Simulation summary

When ZrTiMn2Ge2 (space group P-62m) is calculated with DFT (r2SCAN), the magnetic moment per atom is 0.91 μ_B/atom.
When Al2SiO5 (space group C2/m) is calculated with hybrid DFT (HSE06), the computed bandgap energy is 7.22 eV. When Al2SiO5 (Pnma) is measured, the band gap is 9.1 eV (single crystal, XPS valence edge plus core-level electron energy loss onset).
When Pd2HfO6 (space group Pmn21) is calculated with DFT (r2SCAN), the D_calc is 7.72 g/cm3, the ΔE vs. competing phases is 31 meV per atom and the atomization energy per atom is 5.05 eV per atom.
When AuIn2GaO5 (space group P-6m2) is calculated with DFT (r2SCAN), the volume per atom is 12.9 Å3/atom.
We ran HSEsol on Cs2RbNbSe4 (space group Cmc21) and found that its volume per atom is 38.2 Å3/atom.
When CuZr2O5 (space group I4/m) is calculated with DFT (r2SCAN), the ΔHf is -2.84 eV per atom.
We ran hybrid DFT (HSE06) on Ra4BaThNb2O12 (space group C2/m) (non-spin-polarized) and found that its volume per atom is 17.1 Å3/atom.
We ran r2SCAN+U+rVV10 on CoTa2O7 (space group C2/m) and found that its magnetic moment per atom is 0.00 μ_B/atom.
When CoZn2In (space group P21/c) is calculated with DFT (r2SCAN), the ΔHf is 0.00 eV per atom.
When Fe2OsAl (space group P42/mmc) is calculated with DFT (r2SCAN), the D_calc is 10.56 g/cm3, the ΔE vs. competing phases is 51 meV per atom, the atomization energy per atom is 5.45 eV per atom and the DOS at EF is 0.45 per eV per atom.
When HfMoFeCo3Al2 (space group Pmm2) is calculated with DFT-PBEsol, the bulk modulus K is 207 GPa.
When Li2Mn5Al3 (space group R-3m) is calculated with DFT (r2SCAN) (remark: the magnetic order is undecided), the maximum on-site magnetic moment is 3.93 Bohr magnetons, the μ_0M_s is 0.21 T, the absolute value of the spin polarization at EF is 31 % and the energy of the lowest non-ferromagnetic order relative to the ferromagnetic state is -47 meV per magnetic atom.
When MnIr3Ga2 (space group P-3m1) is calculated with DFT (r2SCAN), the ΔHf is -0.51 eV per atom.
We ran PBEsol+DMFT at 600 K with a fixed double counting on YVSi (space group Pnma) (double counting: fixed, bands: pbesol, kelvin: 600) and found that its magnetic-ion share of the DMFT DOS at the gap edge where that share is smaller (0 if gapless or if a wide band sets the gap) is 0.00 %.
We ran hybrid DFT (HSE06) on pyrochlore Ca2Os2O7 and found that its computed direct band gap is 1.77 eV, its D_calc is 7.10 g/cm3 and its ΔE vs. competing phases is 19 meV per atom. In the lab, Ca2Os2O7 (Imma) shows an optical gap of 0.24 eV (roughly, a direct gap, at 20 K, by linear extrapolation of optical conductivity, on a polycrystal).
When CsRbAu2 (space group Amm2) is calculated with hybrid DFT (HSE06), the computed bandgap energy is 0.31 eV.
When CuCr4VS8 (space group F-43m) (start: r²SCAN) is calculated with spin-polarised G0W0 from r2SCAN, the energy separation from the CBM up to the lowest empty d state in one-shot GW on r2SCAN is 0.00 eV.
We ran DFT (r2SCAN) on YMn2Cm2O4NBr2 (space group P-4m2) and found that its D_calc is 7.28 g/cm3 and its atomization energy per atom is 5.53 eV per atom.
When PdSnGe (space group P3m1) is calculated with DFT (r2SCAN), the ΔHf is -0.31 eV per atom.
When Cu2ThO4 (space group I41/a) is calculated with DFT (r2SCAN), the D_calc is 8.44 g/cm3, the ΔE vs. competing phases is 80 meV per atom and the atomization energy per atom is 5.74 eV per atom.
When the (116) facet of Mn4Rh2IrGa (space group I-4m2) is calculated with DFT (r2SCAN), the work function Φ is 4.52 eV.
We ran r2SCAN+U on Ga2MoO6 (space group P-1) and found that its volume per atom is 10.9 Å3/atom.
When LaFe4Al8 (space group P1) is calculated with DFT (r2SCAN), the volume per atom is 15.4 Å3/atom.
We ran r2SCAN+U on CoInGaO4 (space group R3m) and found that its volume per atom is 11.7 Å3/atom.